When the (11-20) rhombohedral ordered Mg$_{0.75}$Zn$_{0.25}$O surface (space group #166) (t$_{film}$ = 4.5 Å) is calculated with DFT (PBEsol), the ionization potential is 4.32 eV.
We ran HSE06+D3(BJ)-ATM on the (110) surface of HfPtS2Se2 (space group Imm2) (15.8 Å film) and found that its ionization potential is 6.15 eV.
We ran PW91 on an aluminum substitutional on tin (AlSn) in a sheet of ordered Sn$_{0.5}$Ge$_{0.5}$S (with 25% aluminum) (remark: doubtful) and found that its ionization potential is 4.56 eV.
When a neutral scandium vacancy defect (VSc) in a sheet of GeBiScTe$_4$ (28-atom supercell) is calculated with DFT (PBEsol) (remark: doubtful: the cell, or its vacuum, may be too small for this result), the ionization potential is 5.40 eV.
When the (100) facet of tetragonal ZrO$_2$ (zirconium oxide) (space group #137) (t$_{film}$ = 5.4 Å) is calculated with optB88-vdW, the ionization potential is 5.19 eV.
We ran HSE06@PBE on the (10-10) 4H-carborundum surface (space group #186) (film thickness: 5.3 Å, termination: H) and found that its ionization potential is 5.74 eV.
We ran r2SCAN+rVV10 on the (11-20) rhombohedral GaAl$_3$AsSb$_3$ surface (space group #160) (t$_{film}$ = 6.5 Å) and found that its ionization potential is 5.17 eV.
When the (010) monoclinic Sc$_2$AlInN$_4$ surface (space group #8) (t$_{film}$ = 7.8 Å) is calculated with r2SCAN+D3(BJ)-ATM, the ionization potential is 4.08 eV.
We ran hybrid DFT (HSE06) on the (10-10) rhombohedral ordered Sc$_{0.5}$Ga$_{0.5}$N surface (space group #166) (t$_{film}$ = 5.4 Å) and found that its ionization potential is 3.93 eV.
When a sheet of CrPS4 (space group C2/m) (2 layers) is calculated with HSE03, the ionization potential is 6.48 eV.
We ran HSE06@PBE on a sheet of ZrS2 (space group P63mc) (2 layers) and found that its ionization potential is 6.90 eV. Measurements on ZrS2 (P-3m1) find an ionisation energy of 6.9 eV (single crystal, (001) face, photoemission threshold).
When the (110) rock-salt calcium monotelluride surface (t$_{film}$ = 4.5 Å) is calculated with PBE+D3(BJ), the ionization potential is 4.82 eV.
When the (001) monoclinic ordered Hf$_{0.5}$Ti$_{0.5}$O$_2$ surface (space group #12) (t$_{film}$ = 7.2 Å) is calculated with DFT (PBE), the ionization potential is 7.13 eV.
When the (11-20) surface of Al2GaP2As (space group P3m1) (7.9 Å film) is calculated with DFT (PBEsol), the ionization potential is 5.49 eV.
We ran DFT-LDA on the (11-20) surface of PbGeCSi (space group P3m1) (7.6 Å film) and found that its ionization potential is 4.69 eV.
We ran LAK on the (11-20) rhombohedral ordered Hg$_{0.8}$Zn$_{0.2}$Se surface (space group #160) (t$_{film}$ = 4.3 Å) and found that its ionization potential is 5.58 eV.